Calculated properties

| compound | space group | case | theory | remark | result | experiment |
|---|---|---|---|---|---|---|
| CoHg5O6 | P3m1 | - | PBEsol | - | density 10.05 g/cm³; mean distance to the nearest neighbour 2.082 Å; lattice constant a 3.415 Å; lattice constant c 18.94 Å; mean distance from the Hg site to its 4 nearest neighbours 2.258 Å | - |
| Ag2MnSn | Fm-3m, no. 225 | - | PBEsol | - | density 9.193 g/cm³; mean distance to the nearest neighbour 2.837 Å; lattice constant a 6.552 Å; mean distance from the Ag site to its 8 nearest neighbours 2.837 Å | - |
| TlSe-type thallium indium ditelluride | - | - | r2SCAN | - | density 6.990 g/cm³; mean distance to the nearest neighbour 3.035 Å; lattice constant a 8.658 Å; lattice constant c 7.282 Å; mean distance from the Te site to its 2 nearest neighbours 2.833 Å | a = 8.494 Å |
| hexagonal diamond Sn | P63/mmc | - | PBEsol | doubtful | density 5.659 g/cm³ | Sn (phase not stated): density 7.3 g/cm³ (293 K, higher of two allotrope values) |
| GeLi2Se6W | R3, no. 146 | - | PBEsol | - | density 5.657 g/cm³; mean distance to the nearest neighbour 2.464 Å; lattice constant a 6.493 Å; lattice constant c 17.95 Å; mean distance from the Se site to its 4 nearest neighbours 2.630 Å | - |
| AuInPd | P6_3/mmc, no. 194 | - | PBEsol | - | density 13.43 g/cm³; mean distance to the nearest neighbour 2.711 Å; lattice constant a 4.614 Å; lattice constant c 5.611 Å; mean distance from the Pd site to its 11 nearest neighbours 2.879 Å | - |
| Ag3Cl4Na | P-43m, no. 215 | - | PBE | - | density 3.581 g/cm³; mean distance to the nearest neighbour 2.629 Å; lattice constant a 6.095 Å; mean distance from the Cl site to its 4 nearest neighbours 2.640 Å | - |
| Al2As7Ga6Sb | P3m1, no. 156 | - | PBEsol | - | density 4.940 g/cm³; mean distance to the nearest neighbour 2.468 Å; lattice constant a 4.038 Å; lattice constant c 26.63 Å; mean distance from the Sb site to its 4 nearest neighbours 2.593 Å | - |
| Si3Ge5 | P3m1 | - | PBE | - | density 4.129 g/cm³; mean distance to the nearest neighbour 2.432 Å; lattice constant a 3.985 Å; lattice constant c 13.09 Å; mean distance from the Si site to its 4 nearest neighbours 2.427 Å | - |
| wolframite-type scandium niobate | - | - | PBEsol | - | density 4.854 g/cm³; mean distance to the nearest neighbour 1.940 Å; lattice constant a 4.808 Å; lattice constant b 5.665 Å; lattice constant c 5.072 Å; β of the conventional cell 91.10 ° | - |
| Li2PbNb2O7 | I4/mmm | - | PBE | - | density 5.901 g/cm³; mean distance to the nearest neighbour 2.051 Å; lattice constant a 3.990 Å; lattice constant c 18.34 Å; mean distance from the Pb site to its 12 nearest neighbours 2.818 Å | - |
| Hf3NbO8 | Pm-3m, no. 221 | under biaxial strain of -1.5% in the (001) plane | r2SCAN | - | density 10.15 g/cm³; mean distance to the nearest neighbour 2.155 Å; shortest distance from Hf to its first shell of neighbours 2.158 Å; longest distance from Hf to its first shell of neighbours 2.161 Å; strain normal to the (001) plane 0.727 % | - |